formula; space group; case; theory; theoretical smallest direct gap [eV]; measured
ScTaCl8; P2; -; PBE+D3(BJ); 2.147; -
SnSi2Ge3; I-4m2; +1% biaxial strain in the (001) plane; hybrid DFT (HSE06); 0.778; -
copper monoiodide-V; -; -2% uniaxial strain along [110]; PBE0; 3.451; unstrained CuI (F-43m): band gap 2.95 eV
Hf3SiO8; Amm2; -; DFT (LDA); 3.477; -
Rb4Ca3CdCl12; Im-3m; +0.75% uniaxial strain along [001]; HSE06@PBE; 6.181; -
LaBiAl2O6; Fm-3m; on the lattice of LaLuAl2O6; DFT (r2SCAN); 2.865; -
Ga2PSb; P-4m2; +1.5% biaxial strain in the (001) plane, other dimensions held; PBE0; 1.483; -
chalcopyrite CuGaSe2; I-42d; at 2 GPa; WC; 0.175; CuGaSe2 (chalcopyrite, I-42d) at ambient pressure: band gap 1.7 eV